DFT results

## NaInO2 (space group R-3m)
DFT-r2SCAN results
lattice constant a: 3.240 Å
lattice constant c: 16.279 Å
lab value: a = 3.235, c = 16.35 Å (CsCl2I type)

## PbBi2S4 (space group Pnma)
HSE06+D3 results
lattice constant a: 11.545 Å
lattice constant b: 4.022 Å
lattice constant c: 14.320 Å
lab value: a = 11.742, b = 4.081, c = 14.522 Å (diffraction, on the paper's own axes)

## MoPt (space group Pmma)
RPBE results
lattice constant a: 4.521 Å
lattice constant b: 2.762 Å
lattice constant c: 4.994 Å
lab value: a = 4.475, b = 2.729, c = 4.914 Å (on the paper's own axes)

## CoGa<sub>3</sub> (space group P4<sub>2</sub>/mnm, #136)
r2SCAN0 results
lattice constant a: 6.198 Å
lattice constant c: 6.441 Å
lab value: a = 6.242, c = 6.441 Å (powder X-ray diffraction with Si internal standard)

## Li<sub>2</sub>In<sub>2</sub>SiS<sub>6</sub> (space group Cc, #9)
vdW-DF2 results
lattice constant a: 12.493 Å
lattice constant b: 7.177 Å
lattice constant c: 12.499 Å
cell angle β: 110.43 degrees
lab value: a = 12.074, b = 7.022, c = 12.08 Å (single crystal, 296 K, single-crystal diffraction, on the paper's own axes)

## B1 YN
DFT-HSE06 results
lattice constant a: 4.884 Å
lab value: a = 4.894 Å (diffraction)

## NaCl-type CeS
DFT-PBEsol results
lattice constant a: 5.602 Å
lab value: a = 5.763 Å (NaCl type)

## Cs<sub>2</sub>CdSn<sub>3</sub>Se<sub>8</sub> (space group P2<sub>1</sub>2<sub>1</sub>2<sub>1</sub>, #19)
HSEsol results
lattice constant a: 7.962 Å
lattice constant b: 12.874 Å
lattice constant c: 18.471 Å
lab value: a = 7.934, b = 12.734, c = 18.539 Å (293 K, diffraction, on the paper's own axes)

## CsCl-type RuAl
DFT-r2SCAN results
lattice constant a: 2.986 Å
lab value: a = 2.992 Å (quoted from Fleischer et al.)

## CuSe<sub>3</sub>Br (space group Pmna, #53)
SCAN results
lattice constant a: 14.330 Å
lattice constant b: 4.817 Å
lattice constant c: 7.519 Å
lab value: a = 14.363, b = 4.488, c = 7.696 Å (diffraction, on the paper's own axes)

## AlB2-type TiB<sub>2</sub>
vdW-DF3-opt2 results
lattice constant a: 3.022 Å
lattice constant c: 3.210 Å
lab value: a = 3.02, c = 3.22 Å (hexagonal)

## ZnBr<sub>2</sub> (space group I4<sub>1</sub>/acd, #142)
vdW-DF-cx results
lattice constant a: 11.296 Å
lattice constant c: 21.791 Å
lab value: a = 11.434, c = 21.8 Å

## CsCl-type CsAu (space group Pm-3m, #221)
vdW-DF-cx results
lattice constant a: 4.182 Å
lab value: a = 4.262 Å (CsCl type)

## KSbSe<sub>2</sub> (space group P-1, #2)
DFT-r2SCAN results
lattice constant a: 6.540 Å
lattice constant b: 6.522 Å
lattice constant c: 12.517 Å
cell angle α: 98.13 degrees
cell angle β: 99.26 degrees
cell angle γ: 102.36 degrees

## D023 HfAl<sub>3</sub>
B3LYP results
lattice constant a: 4.008 Å
lattice constant c: 17.279 Å
lab value: a = 3.99, c = 17.15 Å (X-ray diffraction)

## K (space group Im-3m)
vdW-DF2 results
lattice constant a: 5.173 Å
lab value: a = 5.23 Å